1. fcc scandium: r2SCAN a 4.648 Å [measured: a = 4.541 Å (diffraction)]
2. monoclinic AlGa2B3P6 (Cm): PET-MAD-S 1.6+D3(BJ) (machine-learned potential) G_Hill 79.89 GPa, E_VRH 192.6 GPa, highest zone-center phonon frequency of the computed cell 724.0 cm-1, enthalpy of mixing ΔH_mix from the R3m end members GaBP2 and AlBP2 -0.036 meV atom⁻¹, Voigt-Reuss-Hill Poisson ratio ν_VRH 0.205, H_V (empirical estimate) 12.06 GPa
3. Hf2Zr3N5 (C2/m), neutral Zr vacancy (site 1 of 2), 30-atom cell, from the pure elements: revTPSS (remark: doubtful: it includes the strain energy of another functional's geometry) defect formation energy 2.85 eV
4. WMoS4 (Cm): r²SCAN+D3(BJ) average layer-to-layer distance 6.159 Å
5. Si2CGe (Cm): PBE+D3(BJ) electronic DOS in a window of about ±0.4 eV centered on the Fermi energy 0.124 states/eV per atom
6. orthorhombic antimony sulfide iodide (Pnma), S-site As, on 1 of 8 sublattice sites: PBEsol+D3 theoretical largest energy gap near the Fermi level 0.989 eV, theoretical E_LUMO − E_HOMO 0.000 eV [measured: undoped SbSI (Pnma): band gap = 1.88 eV]
7. epsilon-TiH2 (I4/mmm), (101) surface, 5.1 Å film: r2SCAN (remark: doubtful: it includes the strain energy of another functional's geometry) specific surface energy 1.37 J m⁻²
8. ZrSiO4 (I41/amd), (110) surface, 9.4 Å film: r²SCAN+rVV10 (remark: doubtful: it includes the strain energy of another functional's geometry) specific surface energy 1.63 J m⁻²
9. trigonal Ga6TeS2Se3 (P321): LDA (remark: doubtful: it includes the strain energy of another functional's geometry) heat of formation -0.54 eV per atom
10. Ga3Te2Se, Te-site Sb (site 4 of 4) in a sheet, on 1 of 12 sublattice sites: PBEsol WF 5.05 eV
11. (10-10) hexagonal ordered Sn0.5Ge0.5 surface (P63mc), hydrogen-terminated film, 3.7 Å thick: PET-OMat-S (machine-learned potential) E_surf with the bulk solid and H2 molecules as reference states 0.281 J m⁻²
12. Ca2CuO2Cl2 (I4/mmm), (100) surface, 5.7 Å film: LDA specific surface energy 1.09 J m⁻²